According to DFT-r2SCAN, MgTaCo₂ in P4/mmm has a volume of 14.3 Å³/atom.
At the GW (G0W0 from r2SCAN) level, GeSi₅C₆ in P31m (on the lattice of SnSi5C6) shows a calculated smallest direct gap of 3.290 eV.
At the HISS level, BAl₃N₂As₂ in P3m1 shows a density of states within about 0.2 eV of the Fermi level of 0.070 states/eV per atom.
According to DFT (LDA), Ir5CuAl4 in P4/mmm (on the lattice of Ni5CuAl4) has a calculated band gap of 0.00 eV.
At the PET-OMAD-S (machine-learned potential) level, BaGa₂H₂ in P3̄m1 shows a volume of 16.8 Å³/atom. In the lab, it shows a volume of 17.40 Å³/atom (diffraction).
According to PET-OMat-S+D3(BJ) (machine-learned potential), AgCdAlTe₃ in Cm has a bulk modulus of 44 GPa.
At the rVV10 level, AsSe₂S₃F in P1 shows a lowest optical phonon at the zone centre (negative if imaginary) of 27.73 cm⁻¹.
At the MS-B86bl level, strontium orthoplumbate in P2₁/m shows a formation energy of -1.80 eV/atom. When Sr2PbO4 (Pbam) is measured, the formation enthalpy is -1565 kJ/mol (powder, 298.15 K, isoperibol solution calorimetry in 6M HCl).
According to rev-vdW-DF2, cubic boron arsenide in F4̄3m has a volume of 13.9 Å³/atom. Experiment gives it a volume of 13.63 Å³/atom (diffraction).
At the DFT-r2SCAN level, powellite (calcium molybdate) (-2% biaxial strain in the (001) plane) shows a volume of 12.6 Å³/atom. When unstrained CaMoO4 (I41/a) is measured, the volume is 12.98 Å³/atom (diffraction).
At the GFN1-xTB (tight binding) level, TiSi₄C₅ in I4̄ shows a lowest optical phonon at the zone centre (negative if imaginary) of 216.9 cm⁻¹.
According to DFT-HSE06, Hf2Zr2CN3 in P4mm (remark: without LO-TO splitting) has a highest zone-center phonon of 590 cm-1.
At the r2SCAN+rVV10 level, Cd₆S₅Se in C222 (remark: doubtful: it includes the strain energy of another functional's geometry) shows a formation energy of -0.79 eV/atom.
At the DFT-HSE06 level, ZrCuGe in P63/mmc shows a bulk modulus of 140 GPa.
According to DFT-r2SCAN, Au₂CuIn in I4/mmm has a volume of 17.0 Å³/atom.
At the DFT-HSE06 level, Ti₂TaNbCu₈ in C2/m (+2% biaxial strain in the (010) plane, other dimensions held) shows a density of states within about 0.4 eV of the Fermi level of 0.336 states/eV per atom, an energy relative to the unstrained cell of 11.79 meV/atom and a mean in-plane stress, positive in tension of 6.689 GPa.
At the DFT-PBEsol level, La₄PdPtSi₆ in C2 shows a longitudinal speed of sound in a polycrystal of 5.101 km/s, a transverse speed of sound in a polycrystal of 2.833 km/s and an elastic Debye temperature of 339.8 K.
At the BEEF-vdW level, RuRhAl₂ in P4/mmm shows a bulk modulus of 196 GPa.
At the SevenNet-l3i5 (machine-learned potential) level, GeTl₂Se₂O₈ in R3̄m shows a formation energy of -0.76 eV/atom.
According to DFT-r2SCAN, ZnHgSnGeP₄ in I4̄ has a formation energy of -0.14 eV/atom.
At the EAM (force field) level, TiPtAu₂ in Cmcm shows a shear modulus (Hill average) of 28.83 GPa, a Young's modulus (Hill average) of 81.56 GPa, a Poisson's ratio (Hill average) of 0.414, a longitudinal speed of sound in a polycrystal of 3.546 km/s, a transverse speed of sound in a polycrystal of 1.356 km/s and an elastic Debye temperature of 178.6 K.
According to DFT-HSE06, MgZn₅Se₆ in Cm has a calculated band gap of 2.48 eV.
According to DFT-HSE06, In3AlAs3Sb in Pmm2 (at 1.5 GPa) has a calculated smallest direct gap of 0.641 eV.
At the PBEsol0 level, Ca3Hf2PbO9 in P-3m1 (remark: without LO-TO splitting) shows a highest zone-center phonon of 885 cm-1.